Calculated properties

DFT (r2SCAN) gives Ba2CaSnTe4 (P2/m) a volume of 38.2 Å³ per atom. DFT (r2SCAN) gives the (010) surface of Cs2TlAs (Amm2) (8.4 Å film) a surface energy of 0.33 J/m². hybrid DFT (HSE06) gives a (001)-oriented AuRh2Mg8 surface (C2/m) (6.2 Å thin film) a density of states within about 0.2 eV of the Fermi level of 0.360 states/eV per atom. DFT (LDA) gives a (100)-oriented ZnPt3Ti2 surface (C2/m) (4.1 Å thin film) a density of states within about 0.2 eV of the Fermi level of 0.869 states/eV per atom and a largest spin moment on one atom of 0.001 μB. PBEsol+D3(BJ) gives a (11-20)-oriented Hg3MgTe4 surface (R3m) (11.5 Å thin film) an ionization potential of 5.04 eV. hybrid DFT (HSE06) gives Ga6PAs5 (Pmm2) a calculated widest gap near the Fermi level of 1.560 eV and a calculated gap between filled and empty levels of 1.560 eV. DFT (r2SCAN) predicts that Al2Cu3Te6 (R3) has a volume of 28.2 Å³ per atom. hybrid DFT (HSE06) predicts that a (010)-oriented Hg4BeTe5 surface (Cm) (8.9 Å thin film) has a calculated smallest direct gap of 1.501 eV. DFT (LDA) gives a (110)-oriented Bi2Ge2O7 surface (C2/m) (17.0 Å thin film) an electron affinity of 4.30 eV. EAM (force field) predicts that PtNi2Co21 (Immm) has a bulk modulus of 178 GPa. r2SCAN+rVV10 predicts that wolframite-type InVO4 (P2/c) has a calculated widest gap near the Fermi level of 1.976 eV and a calculated gap between filled and empty levels of 1.976 eV. HISS gives Na substituting for Sr (site 2 of 2) in Sr4RuGaO8 (Cmmm) (25% Na) (remark: not the ground state; doubtful) a calculated widest gap near the Fermi level of 2.453 eV. DFT (LDA) predicts that Mo substituting for Pd (site 3 of 3) in vysotskite (PdS) (P42/m) (1 in 16) (remark: doubtful: it includes the strain energy of another functional's geometry) has a substitution energy of 1.97 eV. DFT (PBEsol) predicts that a (100)-oriented ZrYAs surface (P4/nmm) (6.1 Å thin film) has a calculated band gap of 0.00 eV. hybrid DFT (HSE06) gives a (001)-oriented dilead trioxide surface (Pnma) (11.7 Å thin film) (remark: doubtful: the cells may differ in a second way, such as a distortion that only some of them made, so their differences needn't come from the stated change) an electron affinity of 3.52 eV. r2SCAN+D3(BJ)-ATM gives a (010)-oriented Al3In2P3As2 surface (Imm2) (8.1 Å thin film) a calculated smallest direct gap of 1.725 eV. r2SCAN+SOC predicts that V_{Mo}⁰ (site 3 of 3) in Mo3WS6Te2 (Pm) (24-atom cell, chemical potentials of the pure elements) (remark: doubtful: it includes the strain energy of another functional's geometry) has a formation energy of 5.17 eV. hybrid DFT (HSE06) gives yuanjiangite (SnAu) a density of states within about 0.4 eV of the Fermi level of 0.299 states/eV per atom. DFT (PBEsol) gives a (110)-oriented Zn5Hf4Mg surface (P4/mmm) (6.9 Å thin film) a surface energy of 1.66 J/m². DFT (r2SCAN) gives a (010)-oriented BiGa2In6 surface (C2/m) (4.7 Å thin film) (remark: doubtful: it includes the strain energy of another functional's geometry) a surface energy of 0.36 J/m². DFT (PBEsol) gives Be_{Cu} in delafossite copper(I) gallium oxide (25% Be-doped) a calculated widest gap near the Fermi level of 0.815 eV and a calculated gap between filled and empty levels of 0.000 eV. In the lab, undoped CuGaO2 (R-3m) shows a band gap of 2.55 eV (powder, optical absorption). DFT (PBEsol) predicts that FeMoCr2Ta2 (C2/m) has a mean distance from Cr to its 6 nearest neighbours of 2.451 Å and a mean distance from Mo to its 6 nearest neighbours of 2.457 Å. GFN1-xTB (tight binding) predicts that Mo6Zr2S15Cl (P1) (remark: doubtful: it relaxed to a cell whose proportions differ from the given one's by over 8%) has a density of states within about 0.4 eV of the Fermi level of 0.305 states/eV per atom. BEEF-vdW predicts that Zn6Pt3Ba2 (P31m) has a density of states within about 0.4 eV of the Fermi level of 0.383 states/eV per atom. PET-MAD-S 1.6 (machine-learned potential) predicts that Zr_{Nb}⁰ in Nb2Zr3Ge3 (P63/mcm) (32-atom cell, chemical potentials of the pure elements) has a formation energy of -0.16 eV. vdW-DF3-opt1 predicts that Rb2SnZn2Te4 (C2/m) (remark: doubtful: it includes the strain energy of another functional's geometry) has a formation energy of -0.63 eV per atom. DFT (r2SCAN) predicts that As_{P}⁰ (next to 1 Al and 3 Ga) in Al3Ga5P2As6 (Pm) (32-atom cell, chemical potentials of the pure elements) has a formation energy of 0.14 eV. DFT (PBEsol) gives Pb_{In} in In3AgRh2Y3 (P-62m) (16.7% Pb-doped) a density of states within about 0.4 eV of the Fermi level of 0.571 states/eV per atom. DFT (r2SCAN) gives a (110)-oriented TaY4N5 surface (I4) (15.8 Å thin film) a surface energy of 1.88 J/m². DFT (LDA) predicts that a sheet of As2S2Se (P21/c) (2 layers) has a hole mass (harmonic mean over directions) of 1.423 m_e. DFT (PBEsol) predicts that LaCN2F (P21/m) has a volume of 13.1 Å³ per atom. vdW-DF2 predicts that cubic Ca3PCl3 has a shear modulus (Hill average) of 26.63 GPa, a Young's modulus (Hill average) of 65.47 GPa, an elastic constant C11 of 91.66 GPa, an elastic constant C12 of 14.66 GPa, an elastic constant C44 of 20.72 GPa and a Poisson's ratio (Hill average) of 0.229.